Cu₂Ca₄SrN₄ (P4/ncc); HSE06; computed least direct gap 1.23 eV; computed band gap with spin-orbit coupling 1.18 eV
Ti₂MnAg₂S₆ (P3̄1m); HSE06; computed least direct gap 1.26 eV
IrCaF₆ (Fm3̄m); HSE06; computed least direct gap 1.99 eV
cubic antiperovskite Rb₃OBr; r2SCAN+rVV10; computed least direct gap 0.74 eV
RbCs₂AsCl₆ (Fm3̄m); HSE06; computed least direct gap 4.28 eV; computed band gap with spin-orbit coupling 4.24 eV
IrAg₃F₈ (C2); HSE06; computed least direct gap 0.38 eV
LaHCl₂ (P6₃/mmc); HSE06; computed least direct gap 5.69 eV; computed band gap with spin-orbit coupling 5.69 eV
S (Cc); HSE06; computed least direct gap 3.26 eV; computed band gap with spin-orbit coupling 2.91 eV [observed: S (Fddd): band gap 2.6 eV (300 K)]
wurtzite-stannite ZnAg₂SiS₄; GW (G0W0 from r2SCAN); computed least direct gap 2.74 eV; quasiparticle weight at valence top 0.77; quasiparticle weight at conduction bottom 0.81; computed band gap with spin-orbit coupling 2.74 eV; computed least direct gap with spin-orbit coupling 2.74 eV [observed: ZnAg2SiS4 (Pc): optical gap 3.28 eV (at an unstated temperature, by diffuse reflectance spectroscopy); ZnAg2SiS4 (monoclinic, Pc): band gap 3.28 eV (direct)]
C₂₂H₃₆MnN₆O₁₂ (P1̄); HSE06; computed least direct gap 3.37 eV
IrLi₂K₂O₄ (C2/m); HSE06; computed least direct gap 1.56 eV
CuBaP (P6̄m2); HSE06; computed least direct gap 1.25 eV; computed band gap with spin-orbit coupling 0.54 eV
OsCrCsO₆ (P312); r2SCAN; computed least direct gap 0.35 eV; computed band gap with spin-orbit coupling 0.24 eV
CuLa₂LiO₂Te₂ (P4̄m2); HSE06; computed least direct gap 2.74 eV; computed band gap with spin-orbit coupling 2.40 eV; computed least direct gap with spin-orbit coupling 2.50 eV
Eu2BN2I (R-3m); HSE06; computed least direct gap 1.91 eV
C₂H₉N₄O₅P (P1̄); r2SCAN+rVV10; computed least direct gap 5.32 eV
TiMn₂Se₄ (Cm); HSE06; computed least direct gap 0.53 eV
ordered BiOBr₀.₅Cl₀.₅ (P4mm); HSE06; computed least direct gap 3.67 eV; computed band gap with spin-orbit coupling 2.90 eV; computed least direct gap with spin-orbit coupling 3.26 eV
ThAgTlCl₆ (P3̄1c); HSE06; computed least direct gap 4.99 eV; computed band gap with spin-orbit coupling 4.58 eV; computed least direct gap with spin-orbit coupling 4.58 eV
AlYO₃ (Cmcm); HSE06; computed least direct gap 5.74 eV; computed band gap with spin-orbit coupling 5.74 eV
V₂SiO₄ (Pnma); HSE06; computed least direct gap 3.14 eV
Na4AlSbO6 (C2); HSE06; computed least direct gap 5.18 eV; computed band gap with spin-orbit coupling 5.08 eV; computed least direct gap with spin-orbit coupling 5.17 eV
C₅H₅BrCuN₃O₂ (P2₁/c); HSE06; computed least direct gap 1.75 eV; computed band gap with spin-orbit coupling 1.71 eV
TmSm₂Tl₃Se₆ (C2/m); HSE06 (remark: 4f levels left out); computed least direct gap 2.19 eV; computed band gap with spin-orbit coupling 1.62 eV; computed least direct gap with spin-orbit coupling 2.01 eV
AlBe₂LiS₄ (I4̄2m); HSE06; computed least direct gap 4.22 eV; computed band gap with spin-orbit coupling 4.20 eV
Mn₃Rb₂S₄ (Ibam); HSE06; computed least direct gap 3.56 eV
In6WO12 (R-3); GW (G0W0 from r2SCAN); computed least direct gap 3.92 eV; quasiparticle weight at valence top 0.74; quasiparticle weight at conduction bottom 0.83; computed band gap with spin-orbit coupling 3.76 eV; computed least direct gap with spin-orbit coupling 3.92 eV
C15H12O2S (P-1); r2SCAN+rVV10; computed least direct gap 3.08 eV
CsAlP2S7 (C2); HSE06; computed least direct gap 3.71 eV; computed band gap with spin-orbit coupling 3.69 eV
HgTl₄Br₆ (P4/mnc); HSE06; computed least direct gap 2.52 eV; computed band gap with spin-orbit coupling 2.50 eV; computed least direct gap with spin-orbit coupling 2.50 eV
MoCoSr₂O₆ (C2/m); r2SCAN+U; computed least direct gap 1.92 eV
AgCsSe (Cmcm); HSE06; computed least direct gap 2.78 eV; computed band gap with spin-orbit coupling 2.68 eV